Calculated properties

revTPSS run on trigonal BaCu2Ge2Y (P-3m1, #164) finished: volume per atom = 21.7 Å³ per atom
HSE06 run on tetragonal AgAlO2 (I-42d, #122) finished: calculated electronic band gap = 2.33 eV; vs experiment: AgAlO2 (Pna21): band gap 2.83 eV
r2SCAN run on monoclinic Rh7Sn3 (C2/m, #12), at 6 GPa finished: volume per atom = 15.1 Å³ per atom
PBEsol run on orthorhombic EuInZn (Imm2, #44), +1.6% biaxial strain parallel to (001) finished: net magnetic moment μ = 2.33 Bohr magnetons per atom; vs experiment: unstrained EuInZn (alloy, Imma): saturation moment per atom 2.333 μB (in a saturating field, 5 K, magnetisation)
r2SCAN run on tetragonal AgZn5 (P4/mmm, #123) finished: density ρ = 8.181 g/cm3, mean nearest-neighbor separation = 2.698 Å, lattice parameter a = 2.796 Å, c-axis length = 11.29 Å, d_min(Ag–any atom) = 2.796 Å
r²SCAN+SOC run on NiAu (Pm-3m), on the lattice of PdAu (remark: doubtful) finished: net magnetic moment μ = 0.36 Bohr magnetons per atom
PBEsol run on Fe4IrCuGe2 (P-4m2) finished: enthalpy of formation = -0.05 eV per atom
HSE06 run on rhombohedral Br6PdSr (R-3, #148), +2% strain along the [1-100] axis, no transverse cell relaxation finished: calculated electronic band gap = 1.86 eV